Task: estimate the PBE result for the (001) surface of CoGa2 in P4/mmm (11.4 Å film).
Answer: work function Φ 4.2 eV

Task: estimate the LDA (VWN) result for the (111) nickel surface (10.2 Å film).
Answer: net magnetization 0.6 μ_B/atom

Q: What does PBEsol give for the (11-20) surface of Hf2CN in R-3m (4.8 Å film)?
A: The work function Φ is 3.6 eV.

Q: What does PBEsol give for the (11-20) surface of AgCu in R-3m (9.6 Å film)?
A: The work function Φ is 4.3 eV.

Task: estimate the PBE result for the (11-20) NiZnInSb surface in P3m1 (4.2 Å film).
Answer: surface energy 0.7 J m⁻²

Task: estimate the PBE0@PBE result for a sheet of rhombohedral bismuth triselenide in R-3m (1 layer).
Answer: VBM depth below vacuum 6.6 eV

Task: estimate the HSE06 result for Sc2InGaO6 in R3.
Answer: theoretical E_g 5.5 eV

Task: estimate the PBE+D3(BJ) result for VW2NbS8 in Pmm2.
Answer: formation energy from the elements -1.0 eV atom⁻¹

Task: estimate the HSE03 result for the (110) β-thorium(IV) chloride surface (14.9 Å film).
Answer: theoretical direct band gap 5.065 eV

Task: estimate the PBE+D3(BJ) result for a sheet of MoSeTe in P2_1/m (2 layers).
Answer: cleaving energy 0.6 J m⁻²

Task: estimate the PBEsol result for NiAs-type MoN in P63/mmc.
Answer: DOS within ~0.2 eV of E_F 0.798 states/eV per atom and average v_F 3.652 10⁵ m/s

Task: estimate the PBE result for the (110) zinc blende SiGe surface (4.0 Å film, hydrogen-capped).
Answer: CBM depth below vacuum 2.9 eV

Q: What does HSE06@PBE give for a neutral tungsten-on-molybdenum antisite (site 3 of 3) in WMo3Se4Te4 in P3m1 (36-atom cell)?
A: The theoretical max. energy gap near E_F is 0.894 eV and the theoretical gap between the highest occupied and lowest unoccupied levels is 0.894 eV.

Q: What does LDA give for a neutral N vacancy (site 8 of 8) in Ge2SiN4 in Pm (28-atom cell) (remark: doubtful)?
A: The total spin magnetic moment of the cell is 0.243 Bohr magnetons and the maximum local spin moment is 0.050 Bohr magnetons.

Q: What does LDA (VWN) give for the (111) nickel disilicide surface in Fm-3m (6.3 Å film)?
A: The theoretical E_g is 0.0 eV.

Q: What does HSE06 give for Sn3PbSe2S2 in P4/mmm?
A: The theoretical E_g is 0.0 eV.

Q: What does PBEsol give for a sheet of In6Te5S?
A: The formation energy from the elements is -0.3 eV atom⁻¹.

Task: estimate the PBE result for TaNbRu5Co in Immm.
Answer: length of lattice vector a 5.464 angstrom, b-axis length 5.466 angstrom and c-axis lattice parameter 7.702 angstrom

Q: What does LDA give for the (110) gold surface (22.9 Å film)?
A: The mean NN distance is 2.821 angstrom, the height difference between the highest and lowest nuclei in the film is 21.25 angstrom and the closest atom–atom distance is 2.770 angstrom.

Q: What does r2SCAN give for the (010) CoV2Se4 surface in C2/m (6.7 Å film)?
A: The DOS within ~0.2 eV of E_F is 0.652 states/eV per atom.

Q: What does r2SCAN give for the (11-20) surface of In4NPAs2 in R3m (8.1 Å film)?
A: The CBM depth below vacuum is 4.4 eV.

Q: What does r2SCAN give for a neutral Hf vacancy (site 3 of 3) in HfTiN2 in P1 (24-atom cell)?
A: The DOS within ~0.4 eV of E_F is 0.330 states/eV per atom.

Task: estimate the LDA result for Zr4CN3 in C2/m.
Answer: DOS within ~0.4 eV of E_F 0.287 states/eV per atom

Task: estimate the r2SCAN+D3(BJ)-ATM result for a carbon dopant on a nitrogen site (next to 4 Sc and 2 Y) in Sc4YN5 in C2/m (6.67% C) (remark: doubtful: the cell isn't fully relaxed).
Answer: theoretical gap between the highest occupied and lowest unoccupied levels 0.000 eV

Q: What does PW91 give for the (11-20) Li2CuAlAs2 surface in R3m (8.3 Å film)?
A: The theoretical E_g is 0.5 eV.

In experiments on GeSe (Pnma), the electron affinity is 4.27 eV (ionisation energy less the band gap).
Q: What does LDA give for a sheet of alpha-germanium monoselenide (3 layers)?
A: The CBM depth below vacuum is 4.1 eV.

Q: What does LDA give for Pb substituting for Al (site 2 of 3) in GaAlP2 in P3m1 (1 in 9) (remark: doubtful)?
A: The total spin magnetic moment of the cell is 0.249 Bohr magnetons and the maximum local spin moment is 0.049 Bohr magnetons.

Task: estimate the PBE result for the (010) Sn2Si3CGe4 surface in Imm2 (7.9 Å film).
Answer: work function Φ 4.7 eV

Q: What does PBEsol give for a lithium dopant on a gold site in LaAuSn in P6_3mc (under +1.2% of biaxial strain in the (0001) plane, 8.33% Li)?
A: The DOS within ~0.4 eV of E_F is 0.222 states/eV per atom.

In experiments on SiO2 (amorphous), the ionisation energy is 9.4 eV.
Task: estimate the PBE result for the (001) α-cristobalite silicon dioxide surface in P4_12_12 (10.7 Å film).
Answer: VBM depth below vacuum 8.1 eV

Q: What does PET-MAD-S 1.6 (machine-learned potential) give for the (110) L10 AuCu surface in P4/mmm (4.0 Å film)?
A: The surface energy is 1.3 J m⁻².

Task: estimate the PET-MAD-S 1.6 (machine-learned potential) result for YRe2GeC in Cmcm.
Answer: shear modulus (VRH average) 68.12 GPa, VRH Young's modulus 182.6 GPa, Γ-point frequency of the computational cell's topmost phonon branch 788.8 1/cm, Poisson's ratio ν_H in the Hill approximation 0.340, longitudinal wave velocity of the polycrystalline aggregate 4.966 km s⁻¹ and isotropic aggregate V_S 2.445 km s⁻¹